First-principles data

* YBiAl3Se5 (P-31m): HSE06 calculated band gap 1.47 eV
* K2B2S3O13 (R32): HSE06 calculated band gap 7.52 eV
* Bi2Ge7Te10 (R3m): HSE06 calculated band gap 0.28 eV
* LaAc3Fe4O12 (P42/nmc): HSE06 calculated band gap 3.70 eV
* RhPS (Pca21): HSE06 calculated band gap 2.20 eV
* Rb2YBiS4 (P2/m): HSE06+D3 calculated band gap 2.76 eV
* LaNiAs (P-6m2): r2SCAN calculated band gap 0.00 eV
* NaGa3P2S2 (P-4m2): r2SCAN calculated band gap 1.91 eV
* MnFeS2 (Pmc21): r2SCAN calculated band gap 0.43 eV
* Tl3OI (P63/mmc): an optimally tuned hybrid with spin-orbit coupling calculated band gap 1.87 eV
* Hf4Ir7Ge6 (Im-3m): r2SCAN calculated band gap 0.00 eV
* KLiZn2P2 (P-3m1): HSE06 calculated band gap 2.24 eV
* zircon DyVO4: GW (G₀W₀@r2SCAN) (remark: 4f levels left out) calculated band gap 5.20 eV [expt.: band gap 3.72 eV (powder, diffuse reflectance)]
* FeVO2F4 (Pc): PBE calculated band gap 0.31 eV
* PNCl2 (Ama2): HSE06 calculated band gap 5.26 eV
* AgBiP2S6 (R3): HSE06 calculated band gap 2.65 eV [expt.: AgBiP2S6 (P-1): band gap 1.7 eV (powder, 295 K, diffuse reflectance)]
* NaMoSi2O6 (C2/c): HSE06 calculated band gap 3.97 eV
* Ba2LaBiO6 (R-3): HSE06 calculated band gap 3.63 eV [expt.: Ba2LaBiO6 (phase not stated): optical gap 1.77 eV (powder, square-root (indirect-type) extrapolation, diffuse reflectance)]
* Li2RhAs (P4/nmm): r2SCAN calculated band gap 0.00 eV
* BaCaRhH5 (Imm2): HSE06 calculated band gap 1.14 eV
* KAuS2 (P4/mbm): DD-r2SCANH with spin-orbit coupling calculated band gap 2.40 eV
* Mn2Be17 (R-3m): PBE calculated band gap 0.00 eV
* SrGe(BO3)2 (R-3): HSE06 calculated band gap 6.52 eV
* Sn5Sb2Te8 (R-3m): HSE06 calculated band gap 0.29 eV
* BaSrIrH5 (P-4m2): HSE06 calculated band gap 1.02 eV
* Ta4WC4 (I4/m): PBE calculated band gap 0.00 eV
* ordered EuMg0.5Zn0.5 (Fm-3m): PBE calculated band gap 0.00 eV
* LuHfNbO6 (Pc): PBE calculated band gap 3.32 eV
* PrBeB (P63/mmc): PBE (remark: 4f levels left out) calculated band gap 0.00 eV
* Cs7SbTe (F-43m): HSE06 calculated band gap 0.28 eV
* Rb2(OH)2·H2O (Cm): r2SCAN+rVV10 calculated band gap 4.05 eV
* PbMgP2Se6 (R3): HSE06 calculated band gap 2.46 eV